Crystal; Symmetry; Case; Functional; Remark; Result; measured
monoclinic AsSI; C2/m, no. 12; -; HSE06+D3(BJ); without LO-TO splitting; top zone-centre optical mode 387 cm-1; -
TlSnSe3; P-31m; -; rMS-RPBEl; -; computed energy gap 0.00 eV; -
tetragonal AgPd3Hf2; P4mm, no. 99; -; HSE; -; lowest optical phonon frequency at Γ (imaginary shown as negative) 76.92 cm-1; -
monoclinic MoAs2; C2/m, no. 12; ε = +4.5% along [001], all other strain components zero; HSE; -; computed energy gap 0.00 eV; unstrained MoAs2 (C2/m): band gap = 0 eV (a metal, no gap)
tetragonal Hg2CdMgTe4; P-42m, no. 111; -; r²SCAN; -; computed energy gap 0.69 eV; -
W2SeSTe2; P1; -; SCAN; doubtful: it includes the strain energy of another functional's geometry; enthalpy of formation -0.32 eV atom⁻¹; -
Hg3Zn2Te5; I-4m2; -1.2% uniaxial strain along [001]; B3PW91; doubtful: the k-mesh, or the interpolation on it, may be too coarse; computed energy gap 0.88 eV; -
CsRbGeCl4; I4mm; +2% uniaxial strain along [110], other dimensions held; r²SCAN; without LO-TO splitting; top zone-centre optical mode 210 cm-1; -
kesterite SnZnCu2S4; -; [001] axis strained uniaxially by -4.5%; r²SCAN; without LO-TO splitting; top zone-centre optical mode 345 cm-1; unstrained SnZnCu2S4 (I-4): highest zone-centre phonon = 352 cm⁻¹ (single crystal, polarised Raman scattering)
hexagonal In3Ni2ZnMg3; P-62m, no. 189; -; HSE; -; computed energy gap 0.00 eV; -
rhombohedral ordered Cd0.75Zn0.25S; R3m, no. 160; -; PBE0+SOC; -; computed energy gap 2.87 eV; -
Se2I2BrCl; P1; -; LAK; doubtful: it includes the strain energy of another functional's geometry; ΔE_mix vs. P1 SeICl and P1 SeIBr 4.75 meV per atom; -
Na2LaScSeS3; Pm; +2% biaxial strain in the (010) plane; vdW-DF3-opt2; -; "strain energy per atom 5.064 meV per atom; avg. in-plane stress (+ = tension) 1.739 GPa"; -
tetragonal InIr2Hf; P4/mmm, no. 123; -; LDA; -; "electronic density of states near the Fermi level (within about 0.2 eV) 0.337 states/eV per atom; Fermi velocity averaged over the Fermi surface 5.904 10⁵ m/s"; -
Mg4HfAg; P4/mmm; -; GGA-PBEsol; -; mean atomic volume 20.4 Å³/atom; -
tetragonal B2NP; I-42d, no. 122; -; GGA-PBEsol; -; "harmonic mean of the directional hole effective masses 0.790 m0; Hill shear modulus 224.8 GPa; Young's modulus (Voigt–Reuss–Hill average) 515.5 GPa; c11 494.3 GPa; c12 116.8 GPa"; -
tetragonal AlFeCo2; P4/mmm, no. 123; -; BLYP; -; magnetization M 1.22 μB/atom; AlFeCo2 (Fm-3m): saturation moment per atom = 1.35 μB (polycrystal, 4.2 K, SQUID magnetometry)
Cu2TlAlSe4; I-42m; -; r²SCAN; -; "mass density 5.937 g cm⁻³; average nearest-neighbor distance ⟨dNN⟩ 2.451 angstrom; unit-cell edge length a 5.779 angstrom; unit cell dimension c 11.29 angstrom; average nearest-neighbor distance at the 4-coordinate Tl site 2.715 angstrom"; -
rhombohedral HgRb4P2; R-3m, no. 166; -; GAM; -; Debye temperature ΘD from the average sound velocity 136.6 K; -
Nb2V2GeSi; P4mm; -; HSE; -; electronic density of states near the Fermi level (within about 0.2 eV) 0.385 states/eV per atom; -
cubic NbScMg2O6; Fm-3m, no. 225; -; HSE; -; mean atomic volume 12.4 Å³/atom; -
trigonal Al5InSb6; P3m1, no. 156; -; r²SCAN; without LO-TO splitting; top zone-centre optical mode 329 cm-1; -
BiSeI; C2/m; -; RS-DDH; -; computed energy gap 1.90 eV; BiSeI (Pnma): optical gap = 1.28 eV (optical absorption)
Au2Te2S; C2/m; -; r2SCAN+SOC; -; enthalpy of formation 0.01 eV atom⁻¹; -